First-principles data

Crystal, Symmetry, Case, Functional, Remark, Result, measured
HgZnSeTe, "Pmm2, #25", constrained to the CdHgSeTe lattice, DFT-PBEsol, -, calculated band gap 0.00 eV, -
Mo4SeS7, "Cm, #8", "biaxial ε∥ = +1.5%, (001) plane", GFN1-xTB (tight binding), doubtful: it relaxed to a cell whose proportions differ from the given one's by over 8%, electron effective mass m* 0.81 m_0, -
2H-Si, -, -, GW (G0W0 from PBE), -, calculated band gap 0.98 eV, "band gap = 1.2 eV (4-layer polytype, optical transmission)"
TiZrSn2O6, "P4/mmm, #123", constrained to the Pb2ZrTiO6 lattice, DFT-PBEsol, -, calculated min. direct gap 1.139 eV, -
NiMo3, P2/m, on the lattice of WMo3, DFT-PBE, -, mean density of states in a window of roughly ±0.2 eV centred on EF 1.090 states/eV per atom; ⟨vF⟩ 2.952 10⁵ m/s, -
NiGe, Pnma, on the lattice of NiSi, DFT-PBEsol, -, mean nearest-neighbour (NN) spacing 2.265 angstrom; average of the 8 shortest interatomic distances from the Ge site 2.421 angstrom, -
NbTiCrN3, "P3m1, #156", -, PET-OMat-S (machine-learned potential), without LO-TO splitting, top zone-centre optical mode 567 1/cm, -
cubic TiCaO3, -, -, DFT-PBEsol, -, atomic volume 11.4 Å3/atom, TiCaO3 (Pnma): volume = 11.17 Å³/atom (diffraction)